Computed values

BeCd2STe2 (I-4m2) was studied in rSCAN, where its atomic volume equals 27.5 Å³ per atom.
InAgSe₂ (R-3m) was studied in r²SCAN-L, where its atomic volume equals 22.9 Å³ per atom. In experiments on InAgSe2 (I-42d), the volume is 27.00 Å³/atom (diffraction).